Within HSEsol, the (0001) surface of Cu3Si (P63/mmc) (8.1 Å film) is found to have a calculated E<sub>g</sub> of 0.0 eV.
The (100) face of tetragonal magnesium cadmium zinc selenide (Mg<sub>2</sub>CdZnSe<sub>4</sub>) (I-42m) (t<sub>film</sub> = 8.9 Å) was studied in HISS, where its calculated E<sub>g</sub> equals 1.5 eV.
Within rVV10, a sheet of Pb2CdO2I2 (C2/m) (2 layers) is found to have a calculated E<sub>g</sub> of 2.2 eV.
Within r²SCAN+SOC, the (100) tetragonal intermetallic BaMgAu<sub>2</sub>Zn surface (I-4m2) (t<sub>film</sub> = 6.5 Å) is found to have a calculated E<sub>g</sub> of 0.0 eV.
A film with its surfaces parallel to the (100) planes of molybdenum boride (MoB) (approximately 8 Å thick, with Fe on the outermost Mo sites) was studied in optB86b-vdW, where its calculated E<sub>g</sub> equals 0.0 eV.
Within HISS, the (010) monoclinic intermetallic AgCu<sub>3</sub>Au<sub>4</sub>Sn<sub>4</sub> surface (C2/m) (t<sub>film</sub> = 13.1 Å) is found to have a calculated E<sub>g</sub> of 0.0 eV.
The (100) face of tetragonal potassium cadmium tin sulfide (K<sub>2</sub>CdSnS<sub>4</sub>) (I-4) (t<sub>film</sub> = 18.1 Å) was studied in HISS, where its calculated E<sub>g</sub> equals 3.4 eV. Experimentally, bulk K2CdSnS4 (monoclinic) has a band gap of 2.2 eV.
Within GGA-PBEsol, the (100) surface of Ba2SnBi2 (P4/mbm) (12.6 Å film) is found to have a calculated E<sub>g</sub> of 0.0 eV.
Within HSE12s, monoclinic scandium zirconium iron silicide (ScZrFeSi<sub>2</sub>) (C2/m) is found to have a calculated E<sub>g</sub> of 0.0 eV.
Within HISS, rhombohedral lead hafnium oxide (PbHfO<sub>3</sub>) (R-3) is found to have a calculated E<sub>g</sub> of 4.3 eV. Experiment gives PbHfO3 (perovskite, Pbam) a band gap of 3.4 eV (optical measurement).
Within HLE16, the (11-20) face of rhombohedral cadmium zinc telluride (CdZn<sub>3</sub>Te<sub>4</sub>) (R3m) (t<sub>film</sub> = 10.9 Å) is found to have a calculated E<sub>g</sub> of 2.4 eV.
Within HSE, the (100) face of tetragonal barium gold bismuth antimonide (BaAu<sub>2</sub>BiSb) (P4/nmm) (t<sub>film</sub> = 7.4 Å) is found to have a calculated E<sub>g</sub> of 0.0 eV.